According to PBE, Zr₂CN (#12) has a volume of 12.6 A^3/atom.
In the lab, MoB2 (P6/mmm) shows a volume of 8.36 Å³/atom (diffraction). At the PET-OMat-S (machine-learned potential) level, beta-molybdenum diboride shows a volume of 9.2 A^3/atom.
According to r2SCAN+rVV10, AlBN₂ (#38) has a volume of 10.6 A^3/atom.
According to PET-OMat-S (machine-learned potential), NbMoAs₄ (#12) has a volume of 16.7 A^3/atom.
In experiments on MgV2O6 (C2/m), the volume is 11.28 Å³/atom (diffraction). According to PET-MAD-S 1.6 (machine-learned potential), MgV₂O₆ (magnesium metavanadate) (#12) has a volume of 11.2 A^3/atom.
At the vdW-DF-C09 level, CaSn₃Se₄ (#221) shows a volume of 27.1 A^3/atom.
At the MACE-MPA-0 (machine-learned potential) level, Ba₂Sc₄HfZrO₁₂ (#6) shows a volume of 13.1 A^3/atom.
According to PBEsol, BaTe₃ (barium tritelluride) (#113) has a volume of 33.0 A^3/atom.
When CsYHgSe3 (Cmcm) is measured, the volume is 30.65 Å³/atom (153 K, diffraction). At the PBEsol level, CsYHgSe₃ (#63) shows a volume of 30.4 A^3/atom.
At the r²SCAN level, Cd₂ZnS₂Te (#1) shows a volume of 26.3 A^3/atom.
At the r²SCAN level, Be5Hf (P6/mmm) shows a volume of 10.1 A^3/atom.
At the r²SCAN level, BaPb₃ (#221) shows a volume of 33.3 A^3/atom.
According to PET-OMAD-S (machine-learned potential), Ti2WMoSi4 (Pmm2) has a volume of 14.4 A^3/atom.
According to PBE+D3, Rb₄ClF₃ (#221) has a volume of 27.6 A^3/atom.
At the SevenNet-l3i5+D3(BJ) (machine-learned potential) level, GaAl₄AsP₄ (#82) shows a volume of 20.7 A^3/atom.
In experiments on SrSi (Cmcm), the volume is 27.64 Å³/atom (diffraction). According to LDA, SrSi (Cmcm) has a volume of 26.0 A^3/atom.
At the PBEsol level, InGaBi₂ (#156) shows a volume of 34.8 A^3/atom.
According to PET-OMat-S (machine-learned potential), MoNi (#129) has a volume of 13.4 A^3/atom.
According to PET-OMAD-S (machine-learned potential), GaAlPSb (#160) has a volume of 24.2 A^3/atom.
When NaSb (P21/c) is measured, the volume is 29.80 Å³/atom (diffraction). At the PBEsol level, NaSb (P21/c) shows a volume of 29.0 A^3/atom.
Experiment gives SiO2 (P3221) a volume of 12.56 Å³/atom (diffraction). According to SevenNet-l3i5+D3(BJ) (machine-learned potential), SiO₂ (silica) (#33) has a volume of 14.5 A^3/atom.
According to r²SCAN, CsTi₂CP (#99) has a volume of 24.6 A^3/atom.
According to PET-MAD-S 1.6 (machine-learned potential), W₂MoO₉ (#65) has a volume of 14.9 A^3/atom.
According to LDA, Sn₃GeI₈ (#166) has a volume of 37.6 A^3/atom.